Compound & Space group & Case & Theory & Remark & Cell volume per atom [Å3/atom] & expt. \\
\hline
zinc-blende InSb & F-43m & +1% uniaxial strain along [001] & optB88-vdW & - & 37.0 & unstrained InSb (F-43m): volume = 33.85 Å³/atom (diffraction) \\
ScGa3Al2N6 & P3m1, No. 156 & under 4 GPa & PET-OMat-S (machine-learned potential) & - & 11.6 & - \\
CdZnSeTe & P3m1, No. 156 & - & DFT (PBEsol) & - & 28.1 & - \\
HfWO5 & I4mm & at 20 GPa & DFT (PBE) & - & 14.1 & - \\
rock-salt MgSe & - & - & PBE+SOC & - & 20.9 & - \\
In2Al3NP4 & R3m, No. 160 & under 6 GPa & SevenNet-0 (machine-learned potential) & - & 19.1 & - \\
WMoN2 & Imm2 & - & DFT (r2SCAN) & - & 10.2 & - \\
B4AsN3 & P-43m, No. 215 & - & MACE-MPA-0 (machine-learned potential) & - & 7.9 & - \\
BiNbO4 & Pmn2_1, No. 31 & - & SevenNet-0+D3(BJ) (machine-learned potential) & doubtful: it relaxed to a cell whose proportions differ from the given one's by over 8% & 15.7 & BiNbO4 (P-1): volume = 13.55 Å³/atom (diffraction) \\
ThAu & Cmcm, No. 63 & -1.5% (001) biaxial strain & DFT (r2SCAN) & - & 25.8 & - \\
YScIn2N4 & Pm & - & DFT (PBEsol) & - & 12.7 & - \\
EuBi2S4 & Pnma, No. 62 & - & PBE+U & - & 26.5 & - \\
GaSb & I-4m2, No. 119 & -2.25% [110] uniaxial strain & RPBE & - & 25.2 & - \\
BaCu2PI & I4mm, No. 107 & - & DFT (PBE) & - & 25.5 & - \\
MoCu & P4/mmm, No. 123 & - & DFT (PBE) & - & 14.1 & - \\
GeBiSbS4 & R3m, No. 160 & +2% (0001) biaxial strain & DFT (LDA) & - & 22.6 & - \\
GeSiN2 & R3m & +1% biaxial strain in the (0001) plane & DFT (LDA) & - & 13.1 & - \\
Ag2CoAl & P4/mmm, No. 123 & - & EAM (force field) & - & 15.5 & - \\
AgCuAu & I4mm, No. 107 & under 16 GPa & MACE-MPA-0 (machine-learned potential) & - & 14.4 & - \\
LaAs & F-43m, No. 216 & under 1 GPa & DFT (LDA) & - & 36.3 & LaAs (Fm-3m) at ambient pressure: volume = 29.09 Å³/atom (diffraction) \\
TiW2 & Fmmm & - & EAM (force field) & - & 16.4 & - \\
Pb2NiSe2Te & P3m1, No. 156 & - & MACE-MPA-0 (machine-learned potential) & doubtful: it relaxed to a cell whose proportions differ from the given one's by over 8% & 25.5 & - \\
GaBiO4 & P3_121, No. 152 & +3% (0001) biaxial strain & DFT (PBE) & - & 17.7 & - \\
Tb2Fe2In & C2/c, No. 15 & - & DFT (PBE) & - & 20.8 & - \\
CdHgSTe & P3m1, No. 156 & +2.4% [0001] uniaxial strain & AM05 & - & 29.7 & - \\
zinc-blende ZnSe & - & -1.5% (110) biaxial strain & DFT (PBE) & - & 23.1 & unstrained ZnSe (F-43m): volume = 22.76 Å³/atom (diffraction) \\
Hg7ZnSe3Te5 & R3m, No. 160 & +2.25% (0001) biaxial strain & Stillinger-Weber (force field) & - & 31.6 & - \\
Y2ScInN4 & C2/m, No. 12 & -2.4% [001] uniaxial strain & DFT (LDA) & - & 12.6 & - \\
rhombohedral Sb2Se3 & R-3m & - & rev-vdW-DF2 & - & 27.0 & Sb2Se3 (Pnma): volume = 26.92 Å³/atom (diffraction) \\
Au5CuSn6 & P-3m1, No. 164 & - & PET-OMat-S (machine-learned potential) & - & 23.1 & - \\
hexagonal FeSe & P6_3/mmc, No. 194 & +1.5% (0001) biaxial strain & DFT (PBE) & - & 16.3 & unstrained FeSe (P63/mmc): volume = 17.06 Å³/atom (diffraction) \\
Al5GaAs6 & P31m, No. 157 & - & DFT (r2SCAN) & - & 22.9 & - \\